hafnium titanate (HfTiO4) (Pc, #7), uniaxial strain ε = +0.75% along [001] / PET-OMat-S (machine-learned potential) / atomic volume 11 Å³/atom
Hg4Sn2S5Te (P3m1, #156) / LDA / atomic volume 22 Å³/atom
Ge3As4 (P31c) / LDA / atomic volume 24 Å³/atom
La2ScAlO6 (R-3, #148) / rSCAN / atomic volume 12 Å³/atom
Li2TaNbO6 (Amm2) / PET-OMat-S (machine-learned potential) / atomic volume 14 Å³/atom
PtGe3SeSTe2 (Pm, #6) / PBE / atomic volume 23 Å³/atom
Ca5Ga2As6 (Pbam, #55), (100) in-plane biaxial strain of -1.2% / PET-OMAD-S (machine-learned potential) / atomic volume 23 Å³/atom [experiment: unstrained Ca5Ga2As6 (Pbam): volume = 23.90 Å³/atom (diffraction)]
Li2PbSi (P6_3/mmc, #194), pressure: 2 GPa / PW91 / atomic volume 22 Å³/atom
TaWC2 (C2/m, #12) / MACE-MPA-0 (machine-learned potential) / atomic volume 11 Å³/atom
KMgSb (P4/nmm, #129), (001) in-plane biaxial strain of -3% / PBE / atomic volume 31 Å³/atom [experiment: unstrained KMgSb (P4/nmm): volume = 31.65 Å³/atom (diffraction)]
LiCr3O8 (Pnnm, #58), uniaxial strain ε = -1% along [001] / r2SCAN (remark: not the ground state) / atomic volume 12 Å³/atom
Nb2CrSi6 (C222, #21) / WC / atomic volume 14 Å³/atom
CrMoN2 (P-3m1) / SevenNet-l3i5 (machine-learned potential) / atomic volume 9 Å³/atom
ScTlSe2 (R-3m, #166) / PBE / atomic volume 27 Å³/atom
PdPtTe2 (P-3m1, #164), uniaxial strain ε = +2.4% along [1-100] / PBE / atomic volume 22 Å³/atom
KF (Fm-3m), -2% uniaxial strain along [001] / PBE+D3(BJ) / atomic volume 19 Å³/atom [experiment: unstrained KF (Fm-3m): volume = 19.11 Å³/atom (diffraction)]